First-principles data

formula	space group	case	method	remark	result	experiment
FeCo2	-	(001)-oriented film, film thickness ca. 8 Å, {0001} surface in the underlying hexagonal setting, Mn substitution at the outermost Fe positions	optB88-vdW	-	magnetic moment 2.00 Bohr magnetons per atom	-
MoN	P63/mmc	-	GGA-PBE	-	DOS within ~0.4 eV of EF 0.400 states/eV per atom	-
YScInN3	Pmmm	-	r²SCAN	doubtful: it includes the strain energy of another functional's geometry	mixing enthalpy with respect to Pmmm Sc2InN3 and Pmmm Y2InN3 21.09 meV/atom	-
Sc2AlGaO6	R3	-	GGA-PBE	-	average volume per atom 10.6 Å³/atom	-
Pt4Pd (100)	C2/m	12.0-Å-thick slab	PW91	doubtful: it includes the strain energy of another functional's geometry	surface energy per unit area 1.95 J m-2	-
wurtzite MgO (11-20)	P63mc	8.3-Å-thick slab	revPBE+D3(BJ)	-	computed E_gap 3.02 eV	bulk MgO (Fm-3m): band gap = 7.8 eV (direct)
ScSbTe3	-	lead substitutional on scandium in a sheet, substitution level 1/4	HSE	doubtful	net spin magnetic moment per cell 0.000 μB; largest atomic spin magnetic moment 0.000 μB	-
Cu2InAlO4 (10-10)	P-3m1	8.1-Å-thick slab	PBE+U+D3(BJ)	-	computed E_gap 0.57 eV	-
LuBiV2O8	I-4	-	AM05	-	mh* (harmonic average over directions) 1.451 m_e	-
Fe5Rh4Co	P4/m	-	MACE-MPA-0 (machine-learned potential)	-	formation energy from the elements -0.05 eV atom⁻¹	-
Ti4NbN5	Immm	-	GGA-PBEsol	-	unit cell dimension a 2.991 Å; unit cell dimension b 4.247 Å; cell parameter along the c axis 15.04 Å; crystal density 6.159 g/cm^3; mean nearest-neighbour distance 2.103 Å; min. internuclear distance 2.089 Å	-
FeSe	P4/nmm	atomically thin sheet, 3 ML	vdW-DF-C09	doubtful	electron work function 4.45 eV	FeSe (P4/nmm): work function = 5.05 eV (on the (001) face, by laser photoemission, on a cleaved crystal)